Calculated properties

- Mg2 O7 Zn5 (space group R3m, No. 160): r²SCAN formation energy -2.01 eV/atom
- CuPt-ordered InP₀.₅As₀.₅: PET-MAD-S 1.6+D3(BJ) (machine-learned potential) lowest optical phonon at the zone centre (negative if imaginary) 45.92 cm⁻¹
- CdSnSi2O7 (space group C2), -1.5% biaxial strain in the (001) plane: PBE0@PBE computed smallest direct gap 5.445 eV
- Ga1 N2 Sb1 (space group P3m1, No. 156): GW (G0W0 from LDA) computed band gap 0.62 eV
- Cr1 S2 (space group P-3m1, No. 164), +2.4% uniaxial strain along [1-100]: rev-vdW-DF2 net magnetic moment 0.69 μB/atom
- Co3 Ho2 Si10 (space group P4/mbm, No. 127): GGA-PBE formation energy -0.30 eV/atom
- Hf1 O4 Si1 (space group R-3m, No. 166), +1.5% biaxial strain in the (0001) plane: PET-MAD-S 1.6 (machine-learned potential) energy relative to the unstrained cell 4.307 meV/atom, mean in-plane stress, positive in tension 2.039 GPa
- ordered AlP₀.₅Sb₀.₃₇₅As₀.₁₂₅ (space group R3m, No. 160), -3% biaxial strain in the (0001) plane: mBJ computed smallest direct gap 0.744 eV
- Heusler TiFe₂Sn (space group Fm-3m, No. 225), +1% biaxial strain in the (001) plane: GGA-PBEsol density 8.585 g/cm³, mean distance to the nearest neighbour 2.595 Å, shortest distance from Sn to its first shell of neighbours 2.595 Å, longest distance from Sn to its first shell of neighbours 2.595 Å, strain normal to the (001) plane -0.699 %
- Sr2Cu3O5 (space group Immm), -3% biaxial strain in the (100) plane: GGA-PBEsol lattice constant a 3.515 Å, lattice constant b 3.797 Å, lattice constant c 17.80 Å, density 6.233 g/cm³, mean distance to the nearest neighbour 2.030 Å, shortest distance from Sr to its first shell of neighbours 2.587 Å
- PbGeF2I2 (space group R-3m): rev-vdW-DF2 formation energy -1.28 eV/atom
- Fe1 Mn1 O4 V1 (space group C2/c, No. 15): PBE+U formation energy -2.08 eV/atom
- Mo1 O8 V3 (space group C2/m, No. 12): r²SCAN density of states within about 0.4 eV of the Fermi level 0.414 states/eV per atom, spin polarisation near the Fermi level 94.14 %
- Cu1 Mn1 O12 Ti2 Y4 (space group P-1, No. 2), -1.5% biaxial strain in the (001) plane: GGA-PBE largest spin moment on one atom 3.603 μB, energy relative to the unstrained cell 4.586 meV/atom, mean in-plane stress, positive in tension -3.950 GPa
- ordered In₀.₅Al₀.₅N (space group C2/m, No. 12): GGA-PBEsol formation energy -0.39 eV/atom
- Cs2 Hg1 Te1 (space group Fm-3m, No. 225): PET-OMAD-S+D3(BJ) (machine-learned potential) shear modulus (Hill average) 7.84 GPa, Young's modulus (Hill average) 20.52 GPa, elastic constant C11 21.38 GPa, elastic constant C12 16.03 GPa, elastic constant C44 15.51 GPa, Poisson's ratio (Hill average) 0.308
- Co7 Ge7 Pt1 Si1 (space group Cm, No. 8): MACE-MPA-0 (machine-learned potential) bulk modulus 153 GPa
- Bi3 Sb1 Te6, atomically thin sheet, -2.4% uniaxial strain along a shortest lattice vector: GGA-PBE ionization energy 5.20 eV
- SrCuCrF6 (space group P-31c): r²SCAN net magnetic moment 0.33 μB/atom
- TiO2(B) (space group C2/m), +3.6% uniaxial strain along [010]: DFT-LDA computed smallest direct gap 2.857 eV; vs experiment: unstrained TiO2 (anatase, I41/amd): smallest direct gap = 3.5 eV
- Ge1 Ir1 Ni1 Si1 (space group P4mm, No. 99): GGA-PBEsol density 11.04 g/cm³, mean distance to the nearest neighbour 2.421 Å, lattice constant a 3.258 Å, lattice constant c 4.984 Å, mean distance from the Ir site to its 6 nearest neighbours 2.476 Å
- Mn1 O6 Zn5 (space group P3m1, No. 156): GGA-PBE density of states within about 0.4 eV of the Fermi level 0.057 states/eV per atom, spin polarisation near the Fermi level 66.35 %, largest spin moment on one atom 4.318 μB
- Ni2 V1 (space group I4/mmm, No. 139), on the lattice of TaNi2: GGA-PBEsol density of states within about 0.2 eV of the Fermi level 0.826 states/eV per atom, mean Fermi velocity 2.141 10⁵ m/s
- WMoCo6 (space group P-6m2), +0.8% biaxial strain in the (11-20) plane: GGA-PBE strain normal to the (11-20) plane -0.544 %
- Na2SiO3 (space group Cmc21), +2.4% biaxial strain in the (010) plane: GGA-PBEsol volume 13.3 Å³/atom; vs experiment: unstrained Na2SiO3 (Cmc21): volume = 12.58 Å³/atom (diffraction)
- ordered In₀.₅Ga₀.₅S (space group P-6m2, No. 187), -3% uniaxial strain along [0001]: SevenNet-l3i5+D3(BJ) (machine-learned potential) energy relative to the unstrained cell 3.495 meV/atom, uniaxial stress, positive in tension -1.607 GPa
- As1 Bi1 Ga1 Sb1 (space group R3m, No. 160): r2SCAN+SOC (remark: doubtful) mean Fermi velocity 10.67 10⁵ m/s
- N3 Ti2 Zr1 (space group Immm, No. 71), -3% biaxial strain in the (001) plane: GGA-PBE volume 10.1 Å³/atom
- ordered TiS₀.₅Se₁.₅, atomically thin sheet, +0.75% uniaxial strain in its plane, at right angles to a shortest lattice vector: r²SCAN work function 5.42 eV
- ordered Si₀.₅Ge₀.₅ (space group Pmna, No. 53), -1% biaxial strain in the (001) plane: GGA-PBEsol (remark: doubtful: the gap is so narrow that the bands may be inverted) mean electron effective mass 0.26 m_e
- ordered In₀.₂₅Ga₀.₇₅Se₀.₅S₀.₅ (space group P3m1, No. 156): PET-OMat-S+D3(BJ) (machine-learned potential) (remark: without LO-TO splitting) highest zone-center phonon frequency 318 cm-1
- Ba1 I1 P1 Sr1 (space group R3m, No. 160): PET-OMAD-S (machine-learned potential) lowest optical phonon at the zone centre (negative if imaginary) 55.94 cm⁻¹